Compound; Space group; System; expt.; Theory; Remark; Result
monoclinic Ag4CoCuSn2; Pm; superlattice with 1/1 periodicity; -; DFT-LDA; -; "density of states within about 0.4 eV of the Fermi level 0.525 states/eV per atom; largest spin moment on one atom 0.001 μB"
monoclinic ZrTaN2; C2/m; -; -; PET-OMAD-S (machine-learned potential); -; volume 11.0 Å³/atom
hexagonal TiMoGe2; P-6m2; -; -; r²SCAN; -; "lattice constant a 3.041 Å; lattice constant c 7.947 Å; density 7.543 g/cm³; mean distance to the nearest neighbour 2.631 Å; mean distance from Ge to its 12 nearest neighbours 2.846 Å"
tetragonal ordered Cd0.5Zn0.5O; P-4m2; -; -; SevenNet-l3i5 (machine-learned potential); -; volume 14.6 Å³/atom
trigonal Ni2SnBi; P-3m1; superlattice with 2/2 periodicity; -; optB88-vdW; doubtful: it includes the strain energy of another functional's geometry; formation energy -0.13 eV/atom
tetragonal ordered Ga0.5Al0.5P; P-4m2; -; -; revPBE; doubtful; electron effective mass 0.19 m_e
GeSc2Se2Te2; -; 2D form, bilayer, parallel stacking, Se over Ge; -; DFT-LDA; -; binding energy of the two layers 0.206 J/m²
trigonal ordered Sn0.125Ge0.125Si0.75; P3m1; superlattice with 2/2 periodicity; -; WC; -; volume 22.3 Å³/atom
trigonal YLuO3; P3m1; superlattice with 3/3 periodicity; -; GGA-PBE; -; electron effective mass 0.47 m_e
monoclinic ordered Na0.5Li0.5AsSe2; Cm; superlattice with 1/1 periodicity; -; GGA-PBEsol; -; "mean distance from Li to its 6 nearest neighbours 2.771 Å; mean distance from Na to its 6 nearest neighbours 2.889 Å"
tetragonal ordered Cd0.25Mg0.25Zn0.5S; P-42m; -; -; PET-MAD-S 1.6 (machine-learned potential); -; volume 21.7 Å³/atom
tetragonal MnCoPtNi; P4mm; -; -; GGA-PBEsol; -; magnetic moment 1.56 μB/atom
InGaAl4P2As4; Pmm2; 1 + 1 superlattice; -; PET-OMAD-S (machine-learned potential); -; "shear modulus (Hill average) 35.34 GPa; Young's modulus (Hill average) 90.47 GPa; Poisson's ratio (Hill average) 0.280; Vickers hardness (empirical estimate) 5.336 GPa; longitudinal speed of sound in a polycrystal 5.396 km/s; transverse speed of sound in a polycrystal 2.982 km/s"
tetragonal ordered In0.5Ga0.5N; I-42d; -; -; GGA-PBE; -; volume 13.8 Å³/atom
TiS2; -; 2D form, bilayer, 180° twist, S on top of S; -; GGA-PBE; -; density of states within about 0.2 eV of the Fermi level 0.139 states/eV per atom
LaYCF; R-3m; 4 + 4 superlattice; -; optB88-vdW; doubtful: the k-mesh, or the interpolation on it, may be too coarse; density of states within about 0.4 eV of the Fermi level 0.377 states/eV per atom
rhombohedral ordered AlP0.5As0.5; R3m; -; -; WC; -; bulk modulus 77 GPa
zincblende ZnO; -; -; ZnO (P63mc): volume = 11.90 Å³/atom (293 K, diffraction); GGA-PBEsol; -; volume 11.8 Å³/atom
orthorhombic PtNiGe2; Pmc21; -; -; PET-OMat-S (machine-learned potential); -; volume 15.2 Å³/atom
RuIrCo; P3m1; -; -; DFT-LDA; -; "lattice constant a 2.629 Å; lattice constant c 6.266 Å; density 15.59 g/cm³; mean distance to the nearest neighbour 2.527 Å; mean distance from Ru to its 12 nearest neighbours 2.609 Å"
SnGeSe4; I-4; -; -; WC; -; calculated band gap 1.42 eV
tetragonal ZnSnO2; P4mm; superlattice with 1/1 periodicity; -; r2SCAN+rVV10; -; electron effective mass 0.52 m_e
rhombohedral BiScO3; R3m; -; -; HSE; -; calculated band gap 4.15 eV
rhombohedral YScN2; R-3m; -; -; DFT-LDA; -; "lattice constant a 3.274 Å; lattice constant c 16.04 Å; density 5.415 g/cm³; mean distance to the nearest neighbour 2.292 Å; mean distance from Sc to its 6 nearest neighbours 2.269 Å"